Simulation summary

Task: estimate the HSE12s result for MgAg2Cu (space group I4/mmm, No. 139).
Answer: density of states within about 0.2 eV of the Fermi level 0.249 states/eV per atom, mean Fermi velocity 14.77 10⁵ m/s, shear modulus (Hill average) 26.38 GPa, Young's modulus (Hill average) 71.00 GPa, elastic constant C11 95.37 GPa and elastic constant C12 67.17 GPa

Task: estimate the r2SCAN-L result for Cu2SnS3 (space group Imm2) (-1% biaxial strain in the (001) plane).
Answer: density of states within about 0.2 eV of the Fermi level 0.051 states/eV per atom

Task: estimate the TM result for HfZr2 (space group P6/mmm, No. 191) (-1% (0001) biaxial strain).
Answer: density of states within about 0.2 eV of the Fermi level 0.722 states/eV per atom, mean Fermi velocity 3.845 10⁵ m/s, energy relative to the unstrained cell 3.670 meV/atom and mean in-plane stress, positive in tension -2.591 GPa

Task: estimate the DFT-HSE06 result for Tl3H2F (space group Immm, No. 71) (under 1.5 GPa).
Answer: density of states within about 0.2 eV of the Fermi level 0.256 states/eV per atom

Q: What does WC+SOC give for Sr2RuGa (space group R3m) (-0.75% biaxial strain in the (0001) plane)?
A: The density of states within about 0.2 eV of the Fermi level is 0.805 states/eV per atom and the mean Fermi velocity is 3.653 10⁵ m/s.

Q: What does rVV10 give for Sn2NbTe6 (space group C2/m, No. 12)?
A: The density of states within about 0.2 eV of the Fermi level is 0.593 states/eV per atom, the shear modulus (Hill average) is 13.40 GPa, the Young's modulus (Hill average) is 35.70 GPa and the Poisson's ratio (Hill average) is 0.332.

Task: estimate the DFT (LDA) result for Nb5Au (space group P4/mmm, No. 123).
Answer: density of states within about 0.2 eV of the Fermi level 1.025 states/eV per atom

Q: What does DFT (LDA) give for Pt5ZnAl2 (space group Cmmm, No. 65)?
A: The density of states within about 0.2 eV of the Fermi level is 0.167 states/eV per atom.

Q: What does HSEsol+SOC give for TiNbNi2Zn2 (space group P-3m1)?
A: The density of states within about 0.2 eV of the Fermi level is 0.346 states/eV per atom.

Task: estimate the BEEF-vdW result for Ba4PC (space group P2/m, No. 10).
Answer: density of states within about 0.2 eV of the Fermi level 0.782 states/eV per atom

Task: estimate the SCAN+rVV10 result for Y2BiO2 (space group I4/mmm).
Answer: density of states within about 0.2 eV of the Fermi level 0.114 states/eV per atom

Task: estimate the DFT (LDA) result for L12-ordered CoPt3 (-3% (001) biaxial strain).
Answer: density of states within about 0.2 eV of the Fermi level 1.424 states/eV per atom, mean Fermi velocity 3.086 10⁵ m/s, spin polarisation near the Fermi level -41.87 % and largest spin moment on one atom 1.932 μB
Experimentally, unstrained CoPt3 (Pm-3m) has an ordered moment of 1.64 μB (for Co, polarized neutron diffraction).

Q: What does DFT-r2SCAN give for Ag2CuAl4 (space group P4/mmm, No. 123)?
A: The density of states within about 0.2 eV of the Fermi level is 0.253 states/eV per atom.

Q: What does MS-B86bl give for gamma′-TiCo3 (-2.4% (110) biaxial strain) (remark: doubtful)?
A: The density of states within about 0.2 eV of the Fermi level is 0.823 states/eV per atom, the mean Fermi velocity is 2.828 10⁵ m/s, the spin polarisation near the Fermi level is -89.89 %, the largest spin moment on one atom is 1.292 μB, the energy relative to the unstrained cell is 16.05 meV/atom and the mean in-plane stress, positive in tension is -9.575 GPa.

Q: What does DFT-r2SCAN give for ordered Ge0.5SiSn0.5C (space group P3m1, No. 156)?
A: The density of states within about 0.2 eV of the Fermi level is 0.120 states/eV per atom, the resistivity times mean free path, ρλ (mean over directions) is 44.51 10⁻¹⁶ Ω m², the resistivity times mean free path, ρλ (in the basal plane) is 37.16 10⁻¹⁶ Ω m² and the resistivity times mean free path, ρλ (along c) is 73.67 10⁻¹⁶ Ω m².

Q: What does AM05 give for GaAl3N3As (space group Pm) (+1.6% uniaxial strain along [100])?
A: The density of states within about 0.2 eV of the Fermi level is 0.080 states/eV per atom, the energy relative to the unstrained cell is 2.304 meV/atom and the uniaxial stress, positive in tension is 3.611 GPa.